{"compound": "TaWMo₂ (110)", "space_group": "No. 225", "system": "film thickness 6.7 Å", "method": "PBEsol", "average distance from each atom to its closest neighbor [Å]": 2.682, "vertical distance between the film's topmost and bottommost nuclei [Å]": 4.452, "minimum interatomic distance [Å]": 2.645}
{"compound": "Na4O12I3Br", "space_group": "R3", "method": "PBE", "remark": "doubtful: it includes the strain energy of another functional's geometry", "formation energy referenced to the P213 phases of NaO₃Br and NaO₃I [meV atom⁻¹]": 3.196}
{"compound": "Pt2Si3", "space_group": "P63/mmc", "system": "(0001) surface, 12.1 Å film", "method": "PET-OMat-S (machine-learned potential)", "γ_surf [J/m²]": 1.05}
{"compound": "Sc₂Ge₂Se₃S₂", "space_group": "No. 164", "method": "SCAN", "remark": "doubtful: it includes the strain energy of another functional's geometry", "formation energy referenced to the P3̄m1 phases of Sc₂Ge₂Se₅ and Sc₂Ge₂S₅ [meV atom⁻¹]": 17.73}
{"compound": "C54 TiGe₂ (100)", "space_group": "No. 70", "system": "film thickness 7.5 Å", "method": "PBEsol", "vacuum work function [eV]": 4.08}
{"compound": "CoFe (100)", "space_group": "No. 65", "system": "film thickness 4.2 Å", "method": "PBEsol", "vacuum work function [eV]": 4.08}
{"compound": "zinc blende SnGe", "system": "indium at the tin position, 1 out of 16", "method": "LDA", "remark": "doubtful", "mean density of states in a window of roughly ±0.4 eV centred on EF [states/eV per atom]": 0.120}
{"compound": "WSSe", "space_group": "No. 164", "system": "2D form, 1L", "method": "LDA", "remark": "doubtful", "electron band mass [m0]": 0.30}
{"compound": "NbTiGe2", "space_group": "Cmmm", "method": "PBE", "cell parameter a [Å]": 3.646, "cell parameter along the b axis [Å]": 4.756, "lattice constant c [Å]": 7.662, "crystal density [g/cc]": 7.149, "average distance from each atom to its closest neighbor [Å]": 2.627, "minimum interatomic distance [Å]": 2.610}
{"compound": "Hf₃S₃Te₂Se", "space_group": "No. 157", "method": "MACE-MPA-0 (machine-learned potential)", "remark": "doubtful: it includes the strain energy of another functional's geometry", "ΔEf [eV/atom]": -1.28}
{"compound": "rhombohedral BN", "method": "HSE06", "calculated band gap [eV]": 5.39, "observed": "optical gap 5.95 eV (3-layer polytype, 8 K, micro-photoluminescence)"}
{"compound": "IrSeTe", "space_group": "R3", "method": "PBE", "mean density of states in a window of roughly ±0.4 eV centred on EF [states/eV per atom]": 0.654}
{"compound": "Sn₃Si", "space_group": "No. 115", "method": "rSCAN", "remark": "doubtful: the cell and its end members may not have kept one structure", "mixing energy relative to Sn and Si in the I41/amd structure [meV atom⁻¹]": 150.6}
{"compound": "1T-TiS₂", "system": "neutral titanium vacancy, +1.5% biaxial strain in the (0001) plane, 27-atom supercell", "method": "PBE+D3(BJ)", "remark": "doubtful: the cell, or its vacuum, may be too small for this result", "mean density of states in a window of roughly ±0.4 eV centred on EF [states/eV per atom]": 0.278}
{"compound": "InAlSe2Te", "space_group": "Cm", "system": "sheet, 1 layer", "method": "PBE+D3(BJ)", "cleaving energy [J/m²]": 0.32}
{"compound": "Hg₂ZnS₃", "space_group": "No. 44", "method": "PBE", "ΔEf [eV/atom]": -0.36}
{"compound": "Hf₃CN₂", "space_group": "No. 164", "system": "zirconium at the hafnium position (next to 6 N), biaxially strained by +0.8% in the (0001) plane ({111} in cubic notation), 16.7% replaced by zirconium", "method": "PBE", "cell parameter a [Å]": 3.274, "lattice constant c [Å]": 7.902, "average distance from the impurity site to the 6 nearest atoms [Å]": 2.307, "ΔV_atom/V_atom [%]": 0.251}
{"compound": "PtPdSe₄ (010)", "space_group": "No. 14", "system": "film thickness 11.6 Å", "method": "revPBE", "remark": "doubtful: it includes the strain energy of another functional's geometry", "γ_surf [J/m²]": 0.60}
{"compound": "NbSbI", "space_group": "No. 187", "system": "tellurium at the iodine position, 12.5% Te substitution", "method": "rev-vdW-DF2", "cell parameter a [Å]": 3.472, "lattice constant c [Å]": 14.65, "average distance from the impurity site to the 3 nearest atoms [Å]": 2.778, "ΔV_atom/V_atom [%]": 0.168}
{"compound": "InGaAl3As5", "space_group": "Imm2", "system": "(100) surface, 6.1 Å film", "method": "PBEsol+D3(BJ)", "E_vac − E_VBM [eV]": 4.98}
{"compound": "HfTi₂N₃ (110)", "space_group": "No. 139", "system": "film thickness 8.7 Å", "method": "r²SCAN+rVV10", "mean density of states in a window of roughly ±0.2 eV centred on EF [states/eV per atom]": 0.464}
{"compound": "α-GeSe", "space_group": "Pnma", "system": "sheet, 1 layer", "method": "rev-vdW-DF2", "average distance from each atom to its closest neighbor [Å]": 2.542, "z_max − z_min of the atomic positions [Å]": 2.588, "cell parameter a [Å]": 3.958, "cell parameter along the b axis [Å]": 4.243}
{"compound": "LiBC₅ (010)", "space_group": "No. 38", "system": "film thickness 15.3 Å", "method": "PBE", "average distance from each atom to its closest neighbor [Å]": 1.542, "vertical distance between the film's topmost and bottommost nuclei [Å]": 14.07, "minimum interatomic distance [Å]": 1.253}
{"compound": "SnGeSi22", "space_group": "P1", "method": "GFN1-xTB (tight binding)", "bulk elastic modulus [GPa]": 83}